Ga2GeTe (I-42d) was studied in PET-OMat-S+D3(BJ) (machine-learned potential), where its heat of formation equals -0.16 eV/atom. BFe (Cmcm) was studied in r2SCAN (remark: doubtful), where its volume equals 8.1 A^3/atom. Experimentally, BFe (Pnma) has a volume of 8.23 Å³/atom (300 K, diffraction). SrAg2GaGe (I4mm) was studied in PBEsol, where its calculated electronic band gap equals 0.00 eV. Within DD-RSH-CAM, ordered Ga0.25Al0.75P0.5As0.5 (P-4m2) is found to have a calculated maximum gap around the Fermi energy of 2.203 eV and a calculated occupied-unoccupied gap of 2.203 eV. Ag2Ti (P4/nmm) was studied in PBEsol, where its volume equals 16.6 A^3/atom. Within vdW-DF-cx, Cu2La2O2SSe (P4mm) is found to have a calculated electronic band gap of 1.74 eV. Within r2SCAN, the (100) surface of Hg3SSe2 (Cmc21) (19.2 Å film) is found to have an average nearest-neighbour interatomic distance of 2.586 angstrom, a film thickness (nucleus to nucleus) of 17.57 angstrom and a shortest interatomic contact of 2.523 angstrom. Br-site Cl (next to 3 Mn) in a sheet of Br6Mn2Pb (1 out of 18) was studied in PBEsol, where its conduction band minimum below the vacuum level equals 4.29 eV.